DFT results

With HSE, we obtain for orthorhombic Ir2PtZn4 (Cmmm) a mean density of states in a window of roughly ±0.2 eV centred on E_F of 0.289 states/eV per atom.

With r²SCAN, we obtain for tetragonal Li4OBr2 (I4/mmm) ([110] axis strained uniaxially by +1.5%) a strain energy per atom of 0.683 meV/atom and a σ_uniaxial (tensile > 0) of 0.964 GPa.

With DFT-LDA, we obtain for A-lanthanum sesquioxide ([1-100] axis strained uniaxially by +1.5%) a strain energy per atom of 1.105 meV/atom and a σ_uniaxial (tensile > 0) of 1.567 GPa.

Calculations on CsAuSe2O8 (P-1) with r²SCAN yield a calculated energy gap of 2.4 eV.

With GGA-PBEsol, we obtain for monoclinic Nb6Cr (C2/m) ([100] axis strained uniaxially by -1%) a mean density of states in a window of roughly ±0.2 eV centred on E_F of 1.246 states/eV per atom, a strain energy per atom of 0.286 meV/atom and a σ_uniaxial (tensile > 0) of -0.968 GPa.

Calculations on orthorhombic Cs3BrCl2 (Cmcm) with r²SCAN yield a crystal density of 3.400 g/cc, a ⟨d_NN⟩ of 3.521 Å, a unit-cell parameter a of 14.71 Å, a b-axis lattice constant of 8.458 Å, a c-axis length of 8.630 Å and an avg. distance from Cl to its 6 NNs of 3.528 Å.

Calculations on hexagonal SrHOBr (P63mc) with vdW-DF2 yield a calculated energy gap of 4.1 eV.

Calculations on Co2IrZn (P4/mmm) with r²SCAN yield a lowest zone-centre optic mode frequency (negative when imaginary) of 135.2 cm⁻¹.

Calculations on cubic Mn2CoAl (F-43m) (under biaxial strain of -1.5% in the (110) plane) with GGA-PBEsol (remark: doubtful) yield a total magnetic moment per atom of 0.5 μB per atom. When unstrained Mn2CoAl (F-43m) is measured, the saturation moment per atom is 0.515 μB (polycrystal, 5 K, SQUID VSM magnetisation).

Calculations on monoclinic Ta2Nb2Pt (Cm) ([010] axis strained uniaxially by +3.6%) with GGA-PBEsol yield an atomic volume of 17 Å3/atom.

With rVV10, we obtain for β-divanadium pentoxide a lowest zone-centre optic mode frequency (negative when imaginary) of 88.27 cm⁻¹.

Calculations on rhombohedral GeAs2Te4 (R-3m) with optB88-vdW (remark: without LO-TO splitting) yield a maximum zone-center phonon frequency (no LO-TO splitting) of 186 cm⁻¹.

Calculations on tetragonal HfZrN2O (I4mm) with BEEF-vdW (remark: without LO-TO splitting) yield a maximum zone-center phonon frequency (no LO-TO splitting) of 752 cm⁻¹.

Calculations on cubic CuZnGe (F-43m) (at the lattice parameters of AuZnGe) with AM05 (remark: without LO-TO splitting) yield a maximum zone-center phonon frequency (no LO-TO splitting) of 141 cm⁻¹.

With r²SCAN, we obtain for monoclinic La2AgAuIn2Ga4 (C2) (+1.6% equibiaxial strain in (001), other strain components zero) a mean density of states in a window of roughly ±0.2 eV centred on E_F of 0.292 states/eV per atom, a strain energy per atom of 6.551 meV/atom and an average in-plane stress (tensile positive) of 2.754 GPa.

Calculations on trigonal CdZn2O3 (P3m1) with r²SCAN yield a calculated smallest direct gap of 0.487 eV.

Calculations on cubic Y6SnGeC2 (Fm-3m) with DFT-LDA yield a lowest zone-centre optic mode frequency (negative when imaginary) of 51.24 cm⁻¹.

With GGA-PBEsol, we obtain for TiIrPt2 (P4/mmm) a resistivity ρ at 300 K of 18 uOhm cm.

With HSE, we obtain for SrAlSnH (P3m1) a calculated smallest direct gap of 1.716 eV and a hole effective mass m_h* harmonically averaged over directions of 0.191 m0.

Calculations on orthorhombic Nb4TeS (Imma) with DFT-LDA (remark: doubtful: it includes the strain energy of another functional's geometry) yield an energy of mixing ΔE_mix (reference states: Nb2Te and Nb2S, both in space group P4/nmm) of -1.490 meV/atom.

Calculations on rhombohedral WSTe (R3m) (under biaxial strain of -1% in the (0001) plane) with DFT-LDA yield a calculated smallest direct gap of 1.509 eV.

With HSE06+BSE, we obtain for lithium niobate-type magnesium titanium trioxide ([0001] axis strained uniaxially by -0.5%) a ground-state direct-exciton binding energy of 0.854 eV, an optical gap (lowest bright exciton) of 4.481 eV and a refractive index at λ = 589 nm from the Bethe–Salpeter equation of 2.300. Experiment gives unstrained MgTiO3 (geikielite (hexagonal), R-3) a refractive index of 2.19 (mean index).

With r²SCAN, we obtain for BaSrPtZn (R3m) a unit-cell parameter a of 4.473 Å, a c-axis length of 24.50 Å, a crystal density of 5.696 g/cc and a ⟨d_NN⟩ of 2.937 Å.

With r²SCAN, we obtain for TiRuFeGe (F-43m) (+3% uniaxial strain along [001]) a lowest zone-centre optic mode frequency (negative when imaginary) of 208.6 cm⁻¹.